Computed values

| compound | space group | system | functional | remark | result | experiment |
|---|---|---|---|---|---|---|
| Li2CdGe | Fm-3m, no. 225 | neutral vacant cadmium site (Va_Cd), 32-atom host supercell | r2SCAN meta-GGA | - | average displacement of first-nearest-neighbor atoms away from the defect site -0.194 Å; maximum atomic displacement in the host lattice 0.194 Å | - |
| TaP | I41md | Sc substituting for Ta, 1 in 18 | PET-OMat-S+D3(BJ) (machine-learned potential) | - | substitution energy -0.3 eV | - |
| Ca2CdO3 | P-3m1, no. 164 | - | DFT (PBEsol) | - | E_form -2.4 eV per atom | - |
| ZrCoSi3 | Cmmm | (100) surface, 7.6 Å film | HSE06 hybrid DFT | - | calculated bandgap energy 0.0 eV | - |
| BaRhIrSn2 | P4/nmm | - | r2SCAN+SOC | doubtful: it includes the strain energy of another functional's geometry | E_form -0.6 eV per atom | - |
| MgGa2Te4 | R-3m, no. 166 | - | DFT-LDA | doubtful: it includes the strain energy of another functional's geometry | E_form -0.4 eV per atom | - |
| Cd2HgSe2Te (010) surface | Cm, no. 8 | thickness t = 8.8 Å | HISS | - | calculated bandgap energy 2.2 eV | - |
| Ca3PtAl3Sn2 | P-62m | (10-10) surface, 12.5 Å film | vdW-DF3-opt1 | - | density of states N(E) averaged over approximately EF ± 0.2 eV 0.509 states/eV per atom | - |
| PtAu3 | P-6m2 | Co substituting for Pt, 1 in 9 | PBEsol+DMFT | - | largest local d moment surviving at long times in the paramagnet 1.810 μ_B; largest equal-time local magnetic moment of any d shell 1.984 μ_B | - |
| FeCo2PtNi4 | Pmmm | neutral Co vacancy, 32-atom cell, from the pure elements | r2SCAN meta-GGA | - | energy of formation 1.5 eV | - |
| hexagonal CsVCl3 | P63/mmc | - | EV93 | not the ground state | largest local magnetic moment (spin contribution) 2.647 μ_B | ordered moment = 1.97 μB (for V, neutron diffraction) |
| D023 MgAg3 (100) surface | I4/mmm, no. 139 | thickness t = 6.1 Å | DFT (PBEsol) | - | density of states N(E) averaged over approximately EF ± 0.2 eV 0.336 states/eV per atom | - |
| URuGa (10-10) surface | P-62m, no. 189 | thickness t = 17.4 Å | DFT-LDA | - | magnetic moment per atom 0.5 μB/atom | - |
| CoNiB | Fdd2, no. 43 | cobalt-site aluminum (Al_Co), 1 out of 8 | r2SCAN meta-GGA | - | density of states N(E) averaged over approximately EF ± 0.4 eV 0.648 states/eV per atom | - |
| ordered YTe0.5Se0.5 | P4mm, no. 99 | - | r2SCAN meta-GGA | - | density of states N(E) averaged over approximately EF ± 0.4 eV 0.484 states/eV per atom | - |
| EuPtGe3 (100) surface | I4mm, no. 107 | thickness t = 8.9 Å | HSE06 hybrid DFT | - | calculated bandgap energy 0.0 eV | - |
| MoSSe | Pnnm, no. 58 | - | PET-OMat-S+D3(BJ) (machine-learned potential) | - | average volume per atom 19 Å^3/atom | - |
| SrCaPI | R3m, no. 160 | calcium-site yttrium (Y_Ca), 1 out of 7 | r2SCAN meta-GGA | doubtful | net spin magnetization integrated over the cell 0.236 μ_B; largest local magnetic moment (spin contribution) 0.027 μ_B | - |
| CsCeS2 | R-3m, no. 166 | - | SCAN+rVV10 | - | largest local magnetic moment (spin contribution) 0.921 μ_B | - |
| α-germanium selenide | Pnma, no. 62 | germanium-site silicon (Si_Ge), 1 out of 16 | DFT (PBEsol) | doubtful: it includes the strain energy of another functional's geometry | substitution energy 0.4 eV | - |
| B4As3P | P63mc, no. 186 | - | PET-MAD-S 1.6 (machine-learned potential) | - | speed of sound (shear waves, polycrystal) 5.218 km/s; Debye temperature (elastic) 722.2 K | - |
| PdGaAl | I4mm, no. 107 | gallium-site tin (Sn_Ga), 1 out of 9 | DFT (PBEsol) | - | substitution energy 0.9 eV | - |
| CeTeCl | - | (001)-oriented film, ca. 8 Å thick, outermost tellurium exchanged for oxygen | DFT (PBEsol) | - | density of states N(E) averaged over approximately EF ± 0.2 eV 2.619 states/eV per atom; spin polarization ratio near the Fermi energy 100 %; largest local magnetic moment (spin contribution) 1.054 μ_B | - |
| Zr2Ni4GaSb | P-3m1 | - | r2SCAN meta-GGA | - | average volume per atom 15 Å^3/atom | - |
| aluminum antimonide (101) surface | P42/mnm, no. 136 | thickness t = 11.3 Å | DFT (PBEsol) | - | calculated bandgap energy 0.8 eV | bulk AlSb (phase not stated): band gap = 1.6 eV (indirect, conduction minimum at X) |
| Cs4MgAs2 | R-3m | - | WC | - | E_form -0.5 eV per atom | - |
| Au3In2Sn (010) surface | P21/m, no. 11 | thickness t = 5.8 Å | HSE06 hybrid DFT | - | density of states N(E) averaged over approximately EF ± 0.2 eV 0.307 states/eV per atom | - |
| Hf2Zr2NbS10 | P-3m1, no. 164 | neutral vacant zirconium site (Va_Zr), 45-atom host supercell | r2SCAN+D3(BJ) | doubtful: the cells may differ in a second way, such as a distortion that only some of them made, so their differences needn't come from the stated change | density of states N(E) averaged over approximately EF ± 0.4 eV 0.114 states/eV per atom | - |
| ordered In0.8Al0.2P0.8Sb0.2 (11-20) surface | Cm, no. 8 | thickness t = 8.4 Å | HSE06 hybrid DFT | - | E_vac − E_CBM 3.7 eV | - |
| CoNi5 (010) surface | Cmmm, no. 65 | thickness t = 10.4 Å | r2SCAN+rVV10 | - | γ_surf 2.9 J/m² | - |
| A15 Ta3Au | - | gold-site yttrium (Y_Au), 1 out of 8 | rMS-RPBEl | - | density of states N(E) averaged over approximately EF ± 0.4 eV 1.049 states/eV per atom | - |
| ThCuAsO (100) surface | P4/nmm, no. 129 | thickness t = 5.9 Å | r2SCAN meta-GGA | - | workfunction 3.2 eV | - |